At the r2SCAN+rVV10 level, BaAl2TeI6 [P1] shows an average volume per atom of 41.3 Å³ per atom.

According to DFT (r2SCAN), LiCu2Br3 [Imm2] has an average volume per atom of 23.3 Å³ per atom.

According to r2SCAN+D4, S4N4 (tetrasulphur tetranitride) [I-4m2] has an average volume per atom of 19.8 Å³ per atom.

At the r2SCAN+D4 level, I (elemental iodine) [Immm] (without spin polarization) shows an average volume per atom of 41.8 Å³ per atom. When I (Cmce) is measured, the volume is 42.63 Å³/atom (diffraction).

At the r2SCAN+rVV10 level, InPS4 [I-4] shows an average volume per atom of 24.0 Å³ per atom. Measurements on InPS4 (I-4) find a volume of 23.87 Å³/atom (diffraction).

At the DFT (r2SCAN) level, SrPt2Ge2 [P4/nmm] shows an average volume per atom of 19.7 Å³ per atom.

At the DFT (r2SCAN) level, Tm2MgGe2 [P4/mbm] shows an average volume per atom of 21.3 Å³ per atom.

According to r2SCAN+rVV10, BaSnBr3F [P21/m] has an average volume per atom of 31.6 Å³ per atom.

At the DFT-PBEsol level, Lu2Si2O7 (lutetium disilicate) [C2/m] shows an average volume per atom of 12.5 Å³ per atom. Measurements on it find a volume of 12.51 Å³/atom (293 K, diffraction).

At the DFT (r2SCAN) level, LiNbTe2 [P-3m1] shows an average volume per atom of 24.1 Å³ per atom.

According to DFT-PBEsol, CsCl-type iron rhodium has an average volume per atom of 12.8 Å³ per atom. When it is measured, the volume is 13.41 Å³/atom (diffraction).

At the DFT (r2SCAN) level, K4GeO4 [I-42m] shows an average volume per atom of 24.1 Å³ per atom. In the lab, K4GeO4 (P-1) shows a volume of 18.37 Å³/atom (diffraction).

According to DFT (r2SCAN), NbFe2Ir5 [I4/mmm] has an average volume per atom of 14.1 Å³ per atom.

According to DFT (r2SCAN), CaTi3N4 [R-3m] has an average volume per atom of 10.4 Å³ per atom.

According to DFT (r2SCAN), tetragonal erbium(III) phosphate has an average volume per atom of 11.6 Å³ per atom. Experimentally, it has a volume of 11.73 Å³/atom (diffraction).

At the DFT (r2SCAN) level, YCdGa [P-6m2] shows an average volume per atom of 22.3 Å³ per atom.